First-principles data

Q: What does DFT-PBEsol give for cubic BP?
A: The volume is 11.5 Å³/atom.
In the lab, BP (F-43m) shows a volume of 11.68 Å³/atom (diffraction).

Q: What does GFN1-xTB (tight binding) give for B1 GaN (-1.5% biaxial strain in the (001) plane)?
A: The volume is 10.8 Å³/atom.
When unstrained GaN (P63mc) is measured, the volume is 11.52 Å³/atom (diffraction).

Task: estimate the PET-OMat-S (machine-learned potential) result for trigonal ordered Ga$_{0.75}$Al$_{0.25}$As [P3m1, trigonal].
Answer: volume 23.7 Å³/atom

Q: What does MACE-MPA-0 (machine-learned potential) give for tetragonal MnFe$_{2}$Ni$_{3}$ [P4/mmm, tetragonal] (-0.5% biaxial strain in the (001) plane)?
A: The volume is 11.4 Å³/atom.

Q: What does DFT-PBEsol give for orthorhombic Rb$_{2}$Au$_{2}$Ti$_{2}$PN$_{3}$ [Fmm2, orthorhombic]?
A: The volume is 23.6 Å³/atom.

Task: estimate the DFT-r2SCAN result for rhombohedral Lu$_{2}$Zn$_{17}$ [R$\bar{3}$m, rhombohedral].
Answer: volume 15.1 Å³/atom
In the lab, Lu2Zn17 (R-3m) shows a volume of 15.85 Å³/atom (diffraction).

Task: estimate the DFT (LDA) result for tetragonal ordered Na$_{2}$S$_{0.5}$Se$_{0.5}$ [P4/mmm, tetragonal] (-1% biaxial strain in the (001) plane).
Answer: volume 22.9 Å³/atom

Task: estimate the DFT-r2SCAN result for orthorhombic Ba$_{2}$BiNbO$_{6}$ [Amm2, orthorhombic] (at 7.5 GPa).
Answer: volume 15.3 Å³/atom